Simulation summary

tetragonal InNaO in P4/mmm, tetragonal / MACE-MPA-0 (machine-learned potential) / G_Hill: 37.91 GPa / Young's modulus E in the Hill approximation: 94.33 GPa / C11: 86.00 GPa / C12: 39.69 GPa / C13: 22.77 GPa / C33: 251.1 GPa
Sc2AlBi3 in P-6m2 / DFT (PBEsol) / DOS near EF (about ±0.2 eV): 0.353 states/eV per atom
rhombohedral MoSeTe in R3m, rhombohedral / r2SCAN+D3(BJ)-ATM / εs: 15
hexagonal ScVPSb in P6_3mc, hexagonal / PET-MAD-S 1.6 (machine-learned potential) (remark: without LO-TO splitting) / maximum zone-center phonon frequency (no LO-TO splitting): 390 cm⁻¹
orthorhombic Nb2TiVO8 in Pmmm, orthorhombic / DFT (PBEsol) / atomic volume: 11 A^3/atom
NaBiSSe in I41md, -1.5% biaxial strain in the (110) plane, other dimensions held / DFT (PBE) / average nearest-neighbor distance: 2.841 Å / smallest first-neighbour distance of sulfur: 2.792 Å / longest S–X distance (X = first-shell neighbor): 2.977 Å
trigonal HfMoN2 in P-3m1, trigonal / DFT (PBE) (remark: doubtful) / DOS near EF (about ±0.2 eV): 0.286 states/eV per atom / Fermi velocity averaged over the Fermi surface: 3.458 10⁵ m/s
tetragonal PdCoGaAl in P4mm, tetragonal / DFT (PBE) / magnetic moment per atom: 0.1 μB per atom
monoclinic HfZrSiGe in Pm, monoclinic, -1% (001) biaxial strain / WC / DOS near EF (about ±0.2 eV): 0.306 states/eV per atom
rhombohedral GeBi2Te4 in R3m, rhombohedral / GFN1-xTB (tight binding) / atomic volume: 28 A^3/atom; vs expt.: GeBi2Te4 (R-3m): volume = 29.61 Å³/atom (diffraction)
orthorhombic trinickel boride in Pnma, orthorhombic / SCAN (remark: doubtful: it includes the strain energy of another functional's geometry) / E_f: -0.2 eV/atom; vs expt.: formation enthalpy = -88.9 kJ/mol (orthorhombic, 298 K)
orthorhombic GaB2P3 in Cmc2_1, orthorhombic, +1.2% (100) biaxial strain / HSE06@PBE / computed VBM–CBM gap: 0.9 eV
tetragonal Ga2AlP3 in I-4m2, tetragonal, P = 8 GPa / DFT (PBE) / lowest zone-center optical phonon frequency (negative if imaginary): 90.58 cm⁻¹ / average ε∞: 9.355 / n_avg (long-wavelength limit, mean over directions): 3.058
PtTl2 in I4/mcm / PET-OMat-S (machine-learned potential) / atomic volume: 24 A^3/atom; vs expt.: volume = 21.58 Å³/atom (diffraction)
tetragonal InAlSb2 in P-4m2, tetragonal, uniaxially strained by +2.4% along [001], zero transverse strain / PBE+D4 / harmonic mean of the directional hole effective masses: 0.062 m₀ / strain energy per atom: 3.844 meV/atom / σ_uniaxial (tensile > 0): 1.610 GPa
HgSnSeTe in P4/mmm / DFT (LDA) / atomic volume: 26 A^3/atom
orthorhombic AuCuCd2Pb2 in F222, orthorhombic, -1.5% [001] uniaxial strain / DFT (PBE) / DOS near EF (about ±0.2 eV): 0.353 states/eV per atom / strain energy per atom: 0.674 meV/atom
HfZrN2 in C2/m / DFT (PBE) / atomic volume: 12 A^3/atom
trigonal InAl5N5P in P3m1, trigonal / DFT (PBE) / E_f: -1.0 eV/atom
SnGeBi4Te8, nanosheet, uniaxial ΔL/L0 = +0.75% along the in-plane direction orthogonal to a shortest lattice vector / rev-vdW-DF2 / computed VBM–CBM gap: 0.6 eV
orthorhombic HfZr3Si4 in Pmmn, orthorhombic / PET-OMAD-S (machine-learned potential) / E_f: -0.6 eV/atom
rhombohedral perovskite lanthanum aluminate, +3% (11-20) biaxial strain / DFT (LDA) / electron band mass: 0.56 m₀
rhombohedral KGdSeTe in R3m, rhombohedral / DFT (PBE) / atomic volume: 33 A^3/atom
hexagonal cadmium sulfide in P6_3mc, hexagonal / DFT (PBE) / harmonic mean of the directional hole effective masses: 0.306 m₀; vs expt.: CdS (wurtzite, P63mc): hole mass = 0.8 m_e
TiNb2MoN4 in P3m1, -1% biaxial strain in the (11-20) plane / PET-MAD-S 1.6 (machine-learned potential) / strain energy per atom: 3.590 meV/atom / average in-plane normal stress (+ tensile, − compressive): -5.639 GPa
rhombohedral MgZrAs2 in R-3m, rhombohedral / DFT (PBE) / E_f: -0.8 eV/atom
orthorhombic Fe3PdPt3Ni5 in Pmmm, orthorhombic / DFT (LDA) (remark: doubtful: it includes the strain energy of another functional's geometry) / E_f: -0.1 eV/atom
IrSeTe in Pmn21 / RPBE / computed VBM–CBM gap: 0.0 eV
orthorhombic magnesium selenate in Cmcm, orthorhombic / DFT (PBEsol) / E_f: -1.5 eV/atom; vs expt.: MgSeO4 (phase not stated): formation enthalpy = -1.673 eV/atom (298 K)
trigonal TiSiC2 in P3m1, trigonal, +1% (0001) biaxial strain / HSE06+D3(BJ) / computed VBM–CBM gap: 2.0 eV
monoclinic B3Al5N8 in Cm, monoclinic / DFT (PBEsol) / E_f: -1.2 eV/atom
tetragonal YMnSi in P4/nmm, tetragonal / SevenNet-0 (machine-learned potential) / E_f: -0.6 eV/atom